DFT results

HSE06 run on In2Al2NP3 [Amm2] finished: calculated lowest direct bandgap = 0.210 eV
evGW0@r2SCAN run on monoclinic InVO₄ [P2/c], lattice parameters set to InTaO₄ values finished: calculated lowest direct bandgap = 3.155 eV
HSEsol run on marcasite FeS₂, ε_biax = +0.75% in the (001) plane finished: calculated lowest direct bandgap = 2.976 eV
DSH run on trigonal RbCdTlCl₆ [P312], lattice parameters set to CsCdTlCl₆ values finished: calculated lowest direct bandgap = 5.848 eV
LDA run on orthorhombic CdB₂O₄ [Cccm] finished: calculated lowest direct bandgap = 2.926 eV
LAK run on Mg4CdO5 [C2/m] finished: calculated lowest direct bandgap = 4.191 eV
RS-DDH run on orthorhombic Ba₂WO₅ [Pnma], +2.4% uniaxial strain parallel to [100] finished: calculated lowest direct bandgap = 5.026 eV [observed: unstrained Ba2WO5 (Pnma): band gap 3.9 eV (powder, UV-vis diffuse reflectance)]
vdW-DF2 run on rhombohedral ScSb₃SeTe₅ [R3m] finished: calculated lowest direct bandgap = 0.403 eV
SOGGA11-X run on rhombohedral SrZrO₃ [R3̄c] finished: calculated lowest direct bandgap = 7.633 eV
evGW0@r2SCAN run on Ba2Sr2P2O [I4/mmm], +2% biaxial strain in the (001) plane finished: calculated lowest direct bandgap = 1.513 eV
HISS+SOC run on monoclinic In₅AsSb₄ [Cm] finished: calculated lowest direct bandgap = 0.367 eV, directional harmonic mean hole mass ⟨1/m_h*⟩⁻¹ = 0.055 mₑ
HSE06 run on orthorhombic Na₂PbBr₄ [Cmmm] finished: calculated lowest direct bandgap = 4.276 eV
WC run on trigonal In₂GaN₃ [P3̄m1] finished: calculated lowest direct bandgap = 0.590 eV
HSE06 run on monoclinic CaAgI₂Br [C2] finished: calculated lowest direct bandgap = 3.784 eV, directional harmonic mean hole mass ⟨1/m_h*⟩⁻¹ = 1.145 mₑ, G_H = 6.23 GPa, Hill-averaged Young's modulus = 16.99 GPa, ν_H = 0.364, longitudinal acoustic velocity (polycrystalline average) = 2.510 km/s
AM05 run on trigonal CsZnGaF₆ [P312], lattice parameters set to CsZnAlF₆ values finished: calculated lowest direct bandgap = 5.112 eV
r2SCAN-L run on rhombohedral Sc₃Al₂N₅ [R3̄m], ε_biax = +1% in the (0001) plane finished: calculated lowest direct bandgap = 1.834 eV